* AlIn2GaTe2SeS (No. 8): PET-OMat-S+D3(BJ) (machine-learned potential) atomic volume 29.9 A^3/atom
* Pd5Hg (Cmmm), on the lattice of Pd5Zn: PBEsol (remark: without LO-TO splitting) maximum zone-center phonon frequency (no LO-TO splitting) 242 cm-1
* Ca2CdZnO4 (No. 121): PET-OMat-S (machine-learned potential) (remark: doubtful: it relaxed to a cell whose proportions differ from the given one's by over 8%) atomic volume 16.1 A^3/atom
* ZnS (No. 186): HSE06 calculated E_gap 3.39 eV [measured: ZnS (sphalerite, F-43m): band gap 3.6 eV (at Γ)]
* Y3NiIn2Al3 (No. 189): r2SCAN atomic volume 21.4 A^3/atom
* BaSrLaRuO6 (No. 146): PBE0 (remark: not the ground state) compression modulus 130 GPa
* AsSeCl (No. 186): LDA (remark: doubtful) average electronic part of the relative permittivity 11.11, n_∞ (orientational average) 3.333
* BeHgS2 (No. 122): TPSS atomic volume 19.6 A^3/atom
* BaSr4N2Se2 (No. 12): PBEsol atomic volume 26.5 A^3/atom
* CaMgNi4 (No. 216): OFR2 average DOS within approximately ±0.2 eV of the Fermi level 1.057 states/eV per atom
* B8 AlP, at 4 GPa: TPSS average DOS within approximately ±0.2 eV of the Fermi level 0.124 states/eV per atom
* SrZn2P4 (No. 139): r2SCAN calculated E_gap 0.00 eV
* Mg2Sc2Cu4B (No. 139): PBEsol atomic volume 15.0 A^3/atom
* La2ScZrP4 (No. 10): HSE06 calculated E_gap 0.00 eV
* BeCd2ZnTe4 (No. 160): r2SCAN ΔH_f -0.48 eV atom⁻¹
* SrLa2Hg3 (No. 123): PET-OMAD-S (machine-learned potential) (remark: without LO-TO splitting) maximum zone-center phonon frequency (no LO-TO splitting) 109 cm-1
* WPO4 (No. 38): r2SCAN volumetric mass density 4.962 g/cc, mean nearest-neighbour distance 1.712 Å, lattice constant b 5.352 Å, cell parameter along the c axis 5.371 Å, average distance from the P site to its 6 nearest neighbors 2.777 Å
* 1T-HfTe2 (No. 164), at 1.5 GPa: LDA atomic volume 26.6 A^3/atom
* BaHfAs2O8 (No. 147): PBEsol CBM effective mass 0.50 m_e
* La2CuSi (No. 25), on the lattice of La2CuAl: LDA average DOS within approximately ±0.2 eV of the Fermi level 0.783 states/eV per atom, Fermi-surface average of v_F 2.340 10⁵ m/s
* InGa3As4 (I-42m): PBE0 calculated E_gap 1.57 eV [measured: In0.25Ga0.75As (alloy, F-43m): band gap 1.18 eV (film, strained on GaAs, optical measurement)]
* wurtzite MgTe, +3% shear strain between [11-20] and [1-100]: MACE-MPA-0 (machine-learned potential) energy difference ΔE with respect to the unstrained lattice 1.087 meV per atom, stress in shear 0.339 GPa
* Pb3Ge2HgTe6 (No. 12): HSE06 calculated E_gap 0.00 eV
* SiRu2O6 (No. 162): HSEsol calculated E_gap 0.00 eV
* TeSe3O (No. 1), +2% biaxial strain in the (010) plane: HSE06 calculated minimum direct energy gap 2.289 eV
* Cs2InGaSe4 (No. 5): r2SCAN+SOC atomic volume 36.8 A^3/atom
* Mo2NbSb (No. 131): r2SCAN ΔH_f -0.09 eV atom⁻¹
* Cs2ScInTe4 (No. 5): HSE06 calculated E_gap 2.67 eV
* SnO2 (No. 61), +1% biaxial strain in the (001) plane: PBEsol atomic volume 11.2 A^3/atom [measured: unstrained SnO2 (P42/mnm): volume 11.92 Å³/atom (diffraction)]
* Ti4GaO2S (No. 187): r2SCAN atomic volume 12.4 A^3/atom
* NbCuZn (P-6m2): PBEsol average DOS within approximately ±0.2 eV of the Fermi level 0.631 states/eV per atom, Fermi-surface average of v_F 3.365 10⁵ m/s, G_VRH 72.03 GPa, polycrystalline Young's modulus (Hill) 188.2 GPa, single-crystal elastic constant C11 290.9 GPa, single-crystal elastic constant C12 104.1 GPa
* ordered Si0.25Ge0.75 (No. 160), -3% biaxial strain in the (0001) plane: GFN1-xTB (tight binding) calculated E_gap 0.00 eV